Simulation summary

compound & symmetry & system & method & remark & result & measured \\
\hline
InNb3O9 & P21 & (10-2) surface, ending in 2 O over 2 O and O, from the bulk band edges & DFT-r2SCAN & - & electron affinity 4.7 eV & - \\
Ag2ZnSnS4 & I-42m & Al on Sn's site, in the growth that favours it most & r2SCAN with HSE06 band edges & - & formation energy in the 0 charge state with the Fermi level at the valence band maximum 1.05 eV; formation energy in the -1 charge state with the Fermi level at the valence band maximum 1.15 eV & - \\
α-Al2O3 & R-3c & La on Al's site next to a vacancy of Al & PBE0 & La_Al–v_Al(-3) may not be converged; La_Al–v_Al can rearrange into a lower defect & E(3-/-) - E_VBM 2.78 eV & - \\
ordered Sn₀.₈₇₅Ge₀.₁₂₅O₂ & Immm, No. 71 & missing Ge atom & DFT-HSE06 & - & E(0/+) - E_VBM 0.87 eV; E_CBM - E(0/+) 1.97 eV; E(3-/0) - E_VBM 2.08 eV; E_CBM - E(3-/0) 0.75 eV; E(4-/3-) - E_VBM 2.42 eV; E_CBM - E(4-/3-) 0.41 eV & - \\
Mo6SbS8 & R-3 & (11-20) surface, ending in half a plane of S over half a plane of S and Mo & DFT-r2SCAN & - & outward relaxation of surface S atoms relative to the slab center 0.05 Å & - \\
U₂SbN₂ & I4/mmm, No. 139 & - & DFT-r2SCAN & - & minimum uranium–nitrogen bond distance d_min 2.26 Å; minimum uranium–antimony bond distance d_min 3.38 Å & - \\
SiGe & - & Ca migration by the interstitial mechanism, ordered zinc-blende, charge +2 & RPA+ on r2SCAN's orbitals & - & barrier to long-range migration in 3D 1.58 eV & - \\
skutterudite Co₂Ge₃S₃ & - & self-trapped hole (STH) & DFT-r2SCAN & no self-trapped carrier was found & E_trap 0.00 eV & - \\
2H-molybdenum(IV) selenide & - & Mo interstitial, under the most favorable growth conditions for the defect & r2SCAN+rVV10 with HSE06 band edges & - & formation energy in the +3 charge state with the Fermi level at the valence band maximum 2.67 eV; formation energy in the +1 charge state with the Fermi level at the valence band maximum 3.67 eV; formation energy in the 0 charge state with the Fermi level at the valence band maximum 4.82 eV; formation energy in the -1 charge state with the Fermi level at the valence band maximum 6.00 eV; formation energy in the -2 charge state with the Fermi level at the valence band maximum 7.37 eV; formation energy in the -3 charge state with the Fermi level at the valence band maximum 8.91 eV & - \\
sinoite (disilicon dinitride oxide) & - & - & DFT-r2SCAN & - & cell volume per atom 12 Å^3/atom & volume 11.82 Å³/atom (diffraction) \\
(1 0 1)-oriented HfTi₂Pt₄Sb₄ surface & I-42m, No. 121 & top layer Sb, then Pt, from the bulk band edges & DFT-r2SCAN & - & electron affinity 4.0 eV & - \\
(0 0 1)-oriented ZrPd₂Pt₅ surface & I4/mmm, No. 139 & top layer Pd, then Pd and, on the other side, top layer 2 Pt, then ZrPt & DFT-r2SCAN & - & average surface energy of the two slab faces 1.79 J m⁻²; average tensile surface stress (τ_11 + τ_22)/2 2.0 N/m & - \\
BiSb₇Te₁₂ & C2/m, No. 12 & Sn substitutional on Sb, crystallographic position 8j, x/a = 0.15, y/b = 0.38, z/c = 0.19 & DD-RSH-CAM & - & E(-/0) - E_VBM 0.00 eV; E_CBM - E(-/0) 0.33 eV & - \\
ordoñezite (zinc antimonate) & - & O interstitial & r2SCAN with HSE06 band edges & - & ZPL energy for electron capture by the +1 charge state 2.14 eV; structural relaxation energy after a defect of charge +1 captures an electron 1.98 eV; average vibrational quantum for electron capture by a centre of charge +1 38 meV; lower limit of the Huang-Rhys parameter for electron capture at q = +1 52.2; classical barrier for nonradiative electron capture in the +1 charge state 0.00 eV & - \\
(1 0 5)-oriented Ag₃InAl₂Se₆ surface & I-4, No. 82 & top layer Ag, then Se and Ag, from the bulk band edges & DFT-HSE06 & - & electron affinity 4.3 eV & - \\
perovskite barium zirconium trisulfide & - & Zr interstitial & r2SCAN+rVV10 with HSE06 band edges & further charges may be stable & number of unpaired electrons (q = +4) 0.00; number of unpaired electrons (q = +3) 1 & - \\
low quartz (silicon(IV) oxide) & - & C substitutional on O adjacent to an As substitutional on Si & DFT-HSE06 & As_Si–C_O(+1) can rearrange into a lower defect; As_Si–C_O can rearrange into a lower defect & total magnetic moment in charge state +1 0 μ_B & - \\
La3Ga5SnO14 & P321 & Ga and Sn on each other's sites, charge: 0 & DFT-r2SCAN & - & energy required to interchange two atoms on nearby lattice sites 0.63 eV & - \\
silver sesquioxide & Fdd2, No. 43 & C substitutional on O, Wyckoff 16b, (x, y, z) = (0.02, 0.33, 0.12) & r2SCAN with HSE06 band edges & - & number of unpaired electrons (q = +2) 0.00; number of unpaired electrons (q = +1) 1; number of unpaired electrons (q = 0) 0.00; number of unpaired electrons (q = -1) 1 & - \\
Nb₅S₂ & I4/mmm, No. 139 & - & r2SCAN+rVV10 & - & minimum niobium–sulfur bond distance d_min 2.52 Å; nearest-neighbour spacing d(Nb–Nb) 2.85 Å & - \\
FeSbO2F2 & C2/c & (11-1) surface, ending in F over Sb & r2SCAN+U & - & tensile surface stress τ averaged over in-plane directions 0.3 N/m & - \\
bixbyite diindium trioxide & - & missing In atom adjacent to a Zn substitutional on In & DFT-HSE06 & the host may rearrange around Zn_In–v_In(0) & association energy for E_F at midgap (isolated defects minus complex) 0.87 eV; association energy for neutral pair from neutral constituents (isolated defects minus complex) 1.36 eV & - \\
Zr2Ni2InSb & I-42d & (112) surface, ending in InSb over 2 Ni, from the bulk band edges & DFT-r2SCAN & - & electron affinity 4.2 eV & - \\
monoclinic zirconium(IV) oxide & - & Ta substitutional on Zr adjacent to a N substitutional on O & DFT-r2SCAN & N_O–Ta_Zr(+6) may not be converged & association energy for N_O••••• + Ta_Zr• → (N_O-Ta_Zr)•••••• (isolated defects minus complex) -1.09 eV & - \\
(0 0 1)-oriented CoRh₂Se₄ surface & C2/m, No. 12 & top layer half a plane of Rh, then Se & DFT-r2SCAN & - & average surface energy of the two slab faces 0.94 J m⁻²; average tensile surface stress (τ_11 + τ_22)/2 1.3 N/m & - \\
bulk 2H-tungsten(IV) selenide & - & interstitial Ar diffusion, neutral charge state & DFT-HSE06 & r2SCAN's barrier changed by -0.32 eV from the smaller supercell to the larger, so it may not be converged in the cell's size & E_m in the (0 0 1) plane 1.60 eV & - \\
(2 1 0)-oriented Mg₂Rh₅GeB₂ surface & P4/mbm, No. 127 & top layer Rh₂B₂, then Rh & DFT-r2SCAN & - & E_vac − E_F 4.9 eV & - \\
Ag2SiS3 & P21/c & - & DFT-r2SCAN & - & cell volume per atom 21 Å^3/atom & - \\
silicon(IV) selenide & P2₁/c, No. 14 & As substitutional on Se, 4e site (0.49, 0.19, 0.73) & r2SCAN+rVV10 with HSE06 band edges & - & number of unpaired electrons (q = +1) 0.00; number of unpaired electrons (q = 0) 1; number of unpaired electrons (q = -1) 0.00 & - \\
CaMgSi2O6 & C2/c & P on Si's site, in the growth that favours it most & r2SCAN with HSE06 band edges & - & E_form (E_F at midgap) 0.28 eV & - \\
W7MoSe16 & P-6m2 & Se on Mo's site & r2SCAN+rVV10 with HSE06 band edges & - & ZPL energy for hole capture by the -1 charge state 0.88 eV; E_rel (h⁺ capture at q = -1) 0.03 eV; PL peak position for radiative hole capture by the -1 charge state 0.85 eV; photoluminescence linewidth at 300 K for recombination of a valence-band hole with the defect in charge state -1 0.10 eV & - \\
Ga0.5In0.5TaO4 & P2/c & random alloy & DFT-HSE06 & - & energy of the lowest conduction band near the k-point (0.29, 0.49, 0.35) above the valence-band top 5.44 eV; bandgap to the lowest conduction state at the zone-edge wave vector (0, 0.5, 0) 5.60 eV & - \\